SnGeSi2 (I-42d) / HSE06 / calculated smallest direct gap: 1.21 eV / calculated electronic band gap Eg with SOC included: 0.97 eV
LaMoSbO6 (P-42_1m) / r2SCAN / calculated smallest direct gap: 3.44 eV
YSGG (Ia-3d) / HSE06 / calculated smallest direct gap: 5.51 eV
Ir5PtIn3SnS4 (P2) / HSE06 / calculated smallest direct gap: 0.85 eV / calculated density: 11.47 g/cm3
YSiBO5 (P3_121) / HSE06 / calculated smallest direct gap: 6.74 eV
Zn4Ga7O4N7HF (Pmn21) / HSE06+D3 / calculated smallest direct gap: 2.48 eV / calculated electronic band gap Eg with SOC included: 2.48 eV / calculated density: 5.84 g/cm3 / energy above the convex hull of competing phases: 27 meV per atom
CdInAlGeP4 (I-4) / HSE06 / calculated smallest direct gap: 1.77 eV / calculated electronic band gap Eg with SOC included: 1.74 eV / calculated density: 4.13 g/cm3 / energy above the convex hull of competing phases: 12 meV per atom
Ca2TiO4 (Pba2) / r2SCAN / calculated smallest direct gap: 4.34 eV
Ga4AsP3 (P-43m) / HSE06 / calculated smallest direct gap: 1.94 eV / calculated electronic band gap Eg with SOC included: 1.88 eV [measured: GaP0.75As0.25 (alloy, F-43m): band gap 2.12 eV (300 K, indirect, single-crystal epitaxial film, optical measurement)]
zinc nitride (R-3m) / HSE06 / calculated smallest direct gap: 0.28 eV [measured: Zn3N2 (Ia-3): optical gap 1.52 eV (film, direct transition assumed, optical absorption)]
Ba3AlN3 (P2_1/c) / HSE06 / calculated smallest direct gap: 2.21 eV / calculated electronic band gap Eg with SOC included: 2.12 eV
CaSn2N2 (R-3m) / HSE06 / calculated smallest direct gap: 1.92 eV
Sr4As2S (I-42d) / HSE06 / calculated smallest direct gap: 2.13 eV / calculated electronic band gap Eg with SOC included: 2.05 eV
Ba3SnTe4 (Cmm2) / HSE06 / calculated smallest direct gap: 2.41 eV / calculated density: 5.23 g/cm3
Sn3SiO4(PO4)2 (P2_12_12_1) / HSE06 / calculated smallest direct gap: 5.22 eV / calculated electronic band gap Eg with SOC included: 5.21 eV
NaLi3O2 (Ia-3) / HSE06 / calculated smallest direct gap: 5.48 eV
Bi3Ga5O12 (Ia-3d) / HSE06 / calculated smallest direct gap: 4.56 eV
CuCo2O3(OH) (P2_1/m) / r²SCAN+U / calculated smallest direct gap: 1.98 eV
NaZn3GaSe5 (P2_12_12_1) / HSE06 / calculated smallest direct gap: 2.39 eV
Th3NpO8 (I-43m) / HSE06 / calculated smallest direct gap: 3.51 eV
ZnAu2SiS4 (P-42c) / HSE06 / calculated smallest direct gap: 3.79 eV
MnTi4O10 (I4_1/a) / HSE06 / calculated smallest direct gap: 3.45 eV
In2Ga7AlAs10 (P1) / HSE06 / calculated smallest direct gap: 1.33 eV
Hf3GeO8 (I-42m) / HSE06 / calculated smallest direct gap: 6.57 eV / calculated density: 9.44 g/cm3 / energy above the convex hull of competing phases: 16 meV per atom
Pt2SbAs3 (P2_1) / HSE06 / calculated smallest direct gap: 0.92 eV / calculated electronic band gap Eg with SOC included: 0.11 eV
LaSiO3 (P21/c) / r2SCAN / calculated smallest direct gap: 4.42 eV
Tl2CdZnF6 (P2/c) / HSE06 / calculated smallest direct gap: 3.86 eV
KB4CN3 (Cmcm) / HSE06 / calculated smallest direct gap: 2.61 eV
CuZnF5 (P2_1/c) / r²SCAN+U / calculated smallest direct gap: 1.74 eV
WMoO6 (P2_1) / r²SCAN+U / calculated smallest direct gap: 2.20 eV
Si3SeS5 (C2/m) / HSE06 / calculated smallest direct gap: 3.22 eV / calculated electronic band gap Eg with SOC included: 3.19 eV
rhenium sulfide selenide (P-1) / HSE06 / calculated smallest direct gap: 1.64 eV [measured: ReSeS (alloy, P-1): optical gap 1.39 eV (exciton peak in optical absorption)]